First-principles data

r²SCAN+U run on T-phase bismuth iron oxide finished: formation energy per atom = -1.52 eV/atom
r²SCAN+U run on trirutile iron(III) tellurate finished: formation energy per atom = -1.51 eV/atom
r²SCAN+U run on LiFeO2 (P-4n2) finished: formation energy per atom = -1.86 eV/atom; vs measured: LiFeO2 (cubic, Fm-3m): formation enthalpy = -769 kJ/mol (298 K)
r2SCAN run on Be4Co3S7 (C2) finished: formation energy per atom = -0.89 eV/atom
r2SCAN run on SrSiO3 (I-4) finished: formation energy per atom = -3.10 eV/atom; vs measured: SrSiO3 (C2/c): formation enthalpy = -1633.9 kJ/mol (298 K)
r2SCAN run on Co2FeTi (#225) finished: formation energy per atom = -0.31 eV/atom
r2SCAN run on Cr2Al (I4/mmm) finished: formation energy per atom = -0.15 eV/atom; vs measured: formation enthalpy = -32.7 kJ/mol (C11)
r2SCAN run on MnRh (#221) finished: formation energy per atom = -0.42 eV/atom
r²SCAN+rVV10 run on AsMnOY (#107) finished: formation energy per atom = -2.13 eV/atom
r²SCAN+U run on Cl6Cr2Mn (#131) finished: formation energy per atom = -1.27 eV/atom
r2SCAN run on Ni7O8 (Fm-3m) finished: formation energy per atom = -1.16 eV/atom
r2SCAN run on B2BaO5Sr (#125) finished: formation energy per atom = -2.96 eV/atom
r2SCAN run on Mn7NiSn (#156) finished: formation energy per atom = -0.06 eV/atom
PBE run on KMnSb (#129) finished: formation energy per atom = -0.24 eV/atom
r2SCAN run on GaMn6NiSn (#156) finished: formation energy per atom = -0.12 eV/atom
r2SCAN run on BCoMn (#127) finished: formation energy per atom = -0.26 eV/atom
r2SCAN run on hexagonal GaMnNi finished: formation energy per atom = -0.37 eV/atom
r2SCAN run on Lu3O2P3Zn2 (#156) finished: formation energy per atom = -1.95 eV/atom
r2SCAN run on BaGaNO (#4), no spin finished: formation energy per atom = -1.52 eV/atom
r2SCAN run on Co5Fe4Mn (#123) finished: formation energy per atom = -0.23 eV/atom
r2SCAN run on Co2MnSe3 (I-4m2) finished: formation energy per atom = -0.50 eV/atom
r2SCAN run on BNi4Sc (#187) finished: formation energy per atom = -0.25 eV/atom
r2SCAN run on Co3MnSi2 (#164) finished: formation energy per atom = -0.48 eV/atom
r2SCAN run on rhombohedral LaFeO3 (R-3c) finished: formation energy per atom = -2.78 eV/atom; vs measured: LaFeO3 (Pnma): formation enthalpy = -1351 kJ/mol, or -2.801 eV/atom (compiled experimental thermochemistry)
r2SCAN run on As4Ca2FeMg3 (#156) finished: formation energy per atom = -0.95 eV/atom
r²SCAN+rVV10 run on Ca9O2Sb6 (#87) finished: formation energy per atom = -1.65 eV/atom
r2SCAN run on Be5Cr2Mn2S9 (#119) finished: formation energy per atom = -1.08 eV/atom
r2SCAN run on Heusler Fe2SiTi finished: formation energy per atom = -0.53 eV/atom
r2SCAN run on Ba3Fe2O5Br2 (I4/mmm) finished: formation energy per atom = -2.38 eV/atom
r²SCAN+rVV10 run on As3La3Mn4O4 (#123) finished: formation energy per atom = -2.08 eV/atom
r2SCAN run on RbSrAs (P4/nmm) finished: formation energy per atom = -0.97 eV/atom
r2SCAN run on K6BeMoO3F8 (P3m1) finished: formation energy per atom = -2.90 eV/atom